mitrofanovite Pt$_3$Te$_4$, (10$\bar{1}$1) surface, 3.4 Å film
functional: PBE
surface energy: 0.41 J/m2

W$_2$MoN$_3$ [P$\bar{6}$m2, hexagonal], neutral vacancy on the Mo sublattice, under +2% of biaxial strain in the (0001) plane, 24-atom cell
functional: r2SCAN+SOC
density of states within about 0.4 eV of the Fermi level: 0.438 states/eV per atom

CaGeSi [R3m], (11-20) surface, 5.9 Å film
functional: MACE-MPA-0 (machine-learned potential)
surface energy: 0.85 J/m2

delafossite CuInO$_2$ [R$\bar{3}$m, rhombohedral], (10$\bar{1}$0) surface, 5.7 Å film
functional: PBEsol
surface energy: 1.35 J/m2

TaMoCN [P$\bar{6}$m2, hexagonal], (11$\bar{2}$0) surface, 9.0 Å film
functional: PET-OMAD-S (machine-learned potential)
surface energy: 1.40 J/m2

Si$_5$GeN$_8$ [Pm, monoclinic], neutral F interstitial, 28-atom cell, from the pure elements
functional: PBE
remark: doubtful: it includes the strain energy of another functional's geometry
formation energy: -0.05 eV

WMoSi4, (100) film, about 9 Å thick ({110} on the underlying tetragonal axes), with Nb for the outermost Mo
functional: r²SCAN
density of states within about 0.2 eV of the Fermi level: 0.422 states/eV per atom

PtPd$_3$Si$_3$Ge [Cc, monoclinic]
functional: r²SCAN
density: 9.160 g/cm³
mean distance to the nearest neighbour: 2.441 Å
lattice constant a: 7.074 Å
lattice constant b: 12.21 Å
lattice constant c: 5.633 Å
β of the conventional cell: 90.22 °

Nb$_2$CP [P6$_3$/mmc, hexagonal], (11$\bar{2}$0) surface, 6.5 Å film
functional: rev-vdW-DF2
density of states within about 0.2 eV of the Fermi level: 0.584 states/eV per atom

HfWNi4 [C2/m], (100) surface, 3.9 Å film
functional: PBE
remark: doubtful: it includes the strain energy of another functional's geometry
surface energy: 2.62 J/m2

PbCl$_2$ [Fm$\bar{3}$m, cubic], neutral Cu interstitial, 24-atom cell, Cl-rich
functional: PBE
remark: doubtful: it includes the strain energy of another functional's geometry
formation energy: 2.47 eV

VSnS$_3$Se [P2$_1$/m, monoclinic], sheet, 2 layers
functional: PBE
magnetic moment: 0.14 μB/atom

GeSSe [P3m1, trigonal], sheet, 4 layers
functional: PBEsol+D3(BJ)
cleavage energy: 0.59 J/m2

SnSi$_2$CGe$_2$ [Cm, monoclinic], Bi dopant on a Sn site (next to 2 C), 25% Bi
functional: r²SCAN
density of states within about 0.4 eV of the Fermi level: 0.181 states/eV per atom

MgS, (001) film, about 10 Å thick, with Cd for the outermost Mg
functional: r²SCAN
calculated smallest direct gap: 2.526 eV

rock-salt CdS [Fm-3m], (001) surface, 13.5 Å film
functional: PBE
remark: doubtful: it includes the strain energy of another functional's geometry
surface energy: 0.19 J/m2

Au$_3$CuSn$_4$ [C2/m, monoclinic]
functional: PW91
density of states within about 0.2 eV of the Fermi level: 0.327 states/eV per atom

Ge$_2$TeSe [Pmc2$_1$, orthorhombic], sheet, 1 layer
functional: PBE0@PBE
calculated band gap: 1.80 eV

WMoN$_2$ [P6$_3$/mmc, hexagonal]
functional: PET-OMAD-S (machine-learned potential)
formation energy: -0.56 eV/atom

WGeSi, (100) film, about 8 Å thick, with Sn for the outermost Ge
functional: PBEsol
mean distance to the nearest neighbour: 2.592 Å
height between the outermost atoms: 7.376 Å
distance from a replaced site to the nearest atom of the rest of the film: 2.773 Å

Ag$_4$TiS$_4$ [I$\bar{4}$2m, tetragonal], (100) surface, 5.9 Å film
functional: PET-MAD-S 1.6 (machine-learned potential)
surface energy: 0.42 J/m2

MoS$_2$, I dopant on a S site in a sheet, 4.17% I
functional: r²SCAN
height between the outermost atoms: 3.676 Å
mean distance from the doped site to its 3 nearest neighbours: 2.820 Å
change in area per atom: 1.361 %

CuI [P3m1, trigonal]
functional: r2SCAN+D3(BJ)
volume: 26.1 Å³/atom
observed: CuI (F-43m): volume 27.74 Å³/atom (diffraction)

Cd$_2$SSe [P3m1, trigonal], (11$\bar{2}$0) surface, 6.4 Å film
functional: PBEsol
remark: doubtful: it includes the strain energy of another functional's geometry
surface energy: 0.36 J/m2

Sn$_2$C$_3$Si$_7$ [Cm, monoclinic]
functional: PBE
volume: 16.0 Å³/atom

delafossite CuAlO$_2$ [R$\bar{3}$m, rhombohedral], neutral antisite Al on the Cu sublattice, under +0.8% of biaxial strain in the (0001) plane, 28-atom cell
functional: r²SCAN
calculated widest gap near the Fermi level: 0.625 eV
calculated gap between filled and empty levels: 0.557 eV

BeCl2 [C2/c], Br substituting for Cl, 1 in 20
functional: r2SCAN+D3(BJ)
substitution energy: 0.52 eV

InGa$_3$Se$_4$ [P3m1, trigonal], neutral vacancy on the Se sublattice (site 4 of 4), 32-atom cell, from the pure elements
functional: PET-OMat-S+D3(BJ) (machine-learned potential)
formation energy: 3.01 eV

AgCuAl$_2$ [R3m, rhombohedral]
functional: MACE-MPA-0 (machine-learned potential)
bulk modulus: 92 GPa

SnSi3 [R3m], (11-20) surface, 12.2 Å film, hydrogen-capped
functional: HSE06
calculated band gap: 1.50 eV

chalcopyrite CuGaSe2 [I-42d], Cl substituting for Se, 25% Cl
functional: PBEsol
lattice constant c: 11.06 Å
mean distance from the doped site to its 4 nearest neighbours: 2.632 Å
change in volume per atom: -2.229 %

MgCdS$_2$, (11-20) film, about 8 Å thick ({110} on the underlying cubic axes), with Te for the outermost S
functional: WC
ionization potential: 5.05 eV